Experimentally, Cu4O3 (I41/amd) has a band gap of 1.5 eV (film, optical absorption). With PBEsol+DMFT, we obtain for paramelaconite (Cu$_4$O$_3$) (uniaxial strain ε = +1.5% along [100]) a calculated electronic band gap of 1.84 eV.
Calculations on Br4 Rb2 S1 (I4/mmm, tetragonal) (shear strain of +3% between the [100] and [001] directions) with HSE yield a calculated electronic band gap of 3.13 eV.
Calculations on ordered Hf$_{0.5}$Ti$_{0.5}$Zr$_2$Sn$_2$ (P4/m, tetragonal) with rVV10 yield a DOS near E$_F$ (about ±0.2 eV) of 0.937 states/eV per atom.
With GGA-PBEsol, we obtain for C1 Sn1 Ta1 Zr1 (P3m1, trigonal) (ordered P3m1 structure with 33% unlike-atom pairs) an atomic volume of 16.3 Å³/atom.
With PET-OMat-S (machine-learned potential), we obtain for Al1 Mo2 N1 (P6$_3$/mmc, hexagonal) (biaxial ε$_∥$ = +2%, (11-20) plane) an atomic volume of 13.1 Å³/atom.
With r²SCAN, we obtain for Cd2 Hg1 Mg3 Se6 (P3m1, trigonal) (P = 2 GPa) a hole effective mass (harmonic mean over directions) of 0.381 mₑ.
Calculations on ordered Mg$_{0.25}$Cd$_{0.75}$Te (P-4m2, tetragonal) (using the MgZn$_3$Te$_4$ cell parameters) with r²SCAN yield an effective mass of electrons of 0.14 mₑ.
Calculations on As2 Ba1 Na4 (R-3m, rhombohedral) (biaxial ε$_∥$ = +2%, (10-10) plane) with HSE yield a cell parameter along the c axis of 26.72 angstrom, a density ρ of 3.233 g/cm^3, a mean nearest-neighbor separation of 3.030 angstrom, a shortest Ba nearest-neighbour distance of 3.538 angstrom, a maximum distance from Ba to its first-shell neighbors of 3.713 angstrom and a strain component in the direction normal to (10-10) of -1.010 %.
Calculations on In2 Ru1 (P4/mmm, tetragonal) with r²SCAN yield an atomic volume of 21.1 Å³/atom.
With HSE, we obtain for ordered RbSr$_{0.5}$Ca$_{0.5}$As$_{0.5}$P$_{0.5}$ (Pm, monoclinic) (uniaxial strain ε = +1.5% along [100]) an atomic volume of 36.6 Å³/atom.
Calculations on O3 Sc1 (Cmcm, orthorhombic) with SG4 yield an atomic volume of 9.7 Å³/atom.
Calculations on D019 Ti$_3$Al (shear strain of +5.4% between the [1-100] and [0001] directions) with SevenNet-0 (machine-learned potential) yield a strain energy of 3.234 meV atom⁻¹ and a shearing stress of 1.149 GPa.